monoclinic Ag₂In₂SeS₃ [C2], neutral In vacancy defect by r²SCAN => change in total cell magnetization due to one vacancy 0.82 μ_B
hexagonal intermetallic Ti₅Sn₄ [P6₃/mcm], (101̄2)-oriented surface by r²SCAN => work function Φ 3.9 eV
tetragonal Ba₃In₂O₅Cl₂ [I4/mmm] by r²SCAN+rVV10 => volume per atom 19 Å³/atom [measured: volume 18.64 Å³/atom (diffraction)]
cubic Ce₃AlN (cerium aluminum nitride) [Pm3̄m] by PBEsol => shear modulus of elasticity 50 GPa, Young's modulus of elasticity 124 GPa
dilithium tungstate(IV), (100)-oriented surface by r²SCAN => surface formation energy 0.4 J/m2
orthorhombic Ba₈Zn₁₅BeO₂₄ (barium zinc beryllium oxide) [Fmm2], (133)-oriented surface by r²SCAN => surface formation energy 0.9 J/m2
monoclinic ScHfN₂ (scandium hafnium nitride) [C2/m], (311̄)-oriented surface by r²SCAN => surface formation energy 1.6 J/m2
Rb2USi4O12 [P-1] by r²SCAN+rVV10 => B0 38 GPa
Mn2FeZnN [P4/mmm] by r²SCAN => ρ 6.88 g/cm3, energy relative to competing phases 44 meV atom⁻¹, crystal binding energy relative to isolated atoms 3.76 eV atom⁻¹, density of states at the Fermi level 0.21 per eV per atom
orthorhombic KYHgSe₃ (potassium yttrium mercury selenide) [Cmcm] by r²SCAN+rVV10 => volume per atom 28 Å³/atom
rhombohedral Bi₂GeTe₄ [R3̄m], In replacing Ge by the study of a defect in HSE06 (with r²SCAN+rVV10's lattice and size correction) => HSE06 donor ionization energy 0.44 eV, HSE06 acceptor ionisation energy of the defect, measured from the top of the valence band 0.56 eV, ionisation energy of the defect's deepest level with respect to the nearer band edge (HSE06) 0.44 eV
ReAlGe [I4mm], (101) surface by r²SCAN (remark: may be polar) => surface formation energy 2.4 J/m2
trigonal NbAl₁₅C₈ (niobium aluminum carbide) [P3m1] by r²SCAN => volume per atom 13 Å³/atom
orthorhombic intermetallic Sc₃Ir₄Al [Pmmm], (111)-oriented surface by r²SCAN => work function Φ 4.0 eV
monoclinic BiSc₆Te₃ (bismuth scandium telluride) [P2₁/m] by HSE06 => calculated band gap Eg 0.0 eV
triclinic Li₄CrO₅ (lithium chromium oxide) [P1̄] by r²SCAN+rVV10 => B0 80 GPa
Ra7Mn6O19 [C2/m] by r²SCAN => ρ 8.08 g/cm3, energy relative to competing phases 16 meV atom⁻¹, crystal binding energy relative to isolated atoms 5.17 eV atom⁻¹
monoclinic LiYb₂Cl₅ (lithium ytterbium chloride) [C2/c] by HSE06 => calculated direct band gap 3.89 eV, calculated fundamental gap including spin–orbit effects 3.25 eV
cubic barium indium tantalate [Fm3̄m] by r²SCAN (on a learned potential's structures, which DFT didn't relax again where its forces were small, with any size correction from that potential's own relaxations) => migration energy Em of Cu_i along the easiest route 0.949 eV
tetragonal Ag₂MgGeSe₄ [I4̄] by HSE06 with spin-orbit coupling => difference between the direct and fundamental band gaps (HSE06+SOC) 0.00 eV, SOC-induced band gap narrowing (HSE06) 0.06 eV
FeTiO3 [R3c] by HSE06 => calculated direct band gap 2.42 eV, ρ 4.84 g/cm3, energy relative to competing phases 23 meV atom⁻¹ [measured: density 4.9 g/cm³ (wangdaodeite (LiNbO3 type))]
beta1-Cu₃Al [Fm3̄m] by r²SCAN => B0 152 GPa
tetragonal intermetallic Fe₂Co₃ [I4/mmm] by r²SCAN => rms Fermi velocity 6.83 10⁵ m/s, a-axis plasma energy ħω_p 6.85 eV, plasma frequency along the b axis 6.85 eV, ωp (E ∥ c) 6.70 eV
rhombohedral lithium metaarsenate [R3c] by r²SCAN => self-trapping energy EST of a hole 0.551 eV, self-trapped hole level depth 1.66 eV